Calculated properties

formula; space group; case; method; calculated VBM–CBM gap [eV]; lab value
In3Sr (0001); P63/mmc, No. 194; 10.0 Å film; PBE+D3(BJ); 0.00; -
YPbPS; -; (110)-cut slab, about 12 Å thick (on the ordered crystal's own axes), with Bi for the outermost Y; DFT-HSE06; 0.18; -
Si3C5; P3m1; -; DFT-PBEsol; 1.05; -
Li2Zn2AsP; P-4m2, No. 115; -; HSE06@PBE; 1.63; -
ZnIn2Te3Se; Cm, No. 8; -; DFT-PBEsol; 0.55; -
Ga2TeSe; R3m; sheet, 2 layers; HSE06@PBE; 1.58; GaTe0.5Se0.5 (alloy, monoclinic, C2/m): band gap = 1.8 eV (nanostructure, photoluminescence)
VGe2; P6222, No. 180; -; DFT-r2SCAN; 0.00; -
B2 CoAl (1 1 0); Pm-3m, No. 221; 11.9 Å film; DFT-r2SCAN; 0.00; bulk CoAl (Pm-3m): band gap = 0 eV (metallic, no gap)
AgAl6 (11-20); R-3, No. 148; 3.8 Å film; revPBE; 0.00; -
SnSi2O6; C2/c; (001) surface, 5.1 Å film; DFT (LDA); 1.73; -
NaAgAu2F8; I422, No. 97; -; LAK; 1.50; -
fcc Al (1 1 1); -; 14.0 Å film; DFT-PBEsol; 0.00; bulk Al (Fm-3m): band gap = 0 eV (a metal, no gap)
Ga2AlAsSb2; I-4m2, No. 119; -; DFT-PBEsol; 0.00; -
ordered TaAs0.5P0.5 (1 0 0); Imm2, No. 44; 5.0 Å film; DFT-PBEsol; 0.00; -
ordered Rb0.75Na0.25H; Pm-3m, No. 221; -; LDA (VWN); 1.27; -
rhombohedral MoS2; -; 2D sheet, 2 layers; DFT-PBEsol; 1.17; -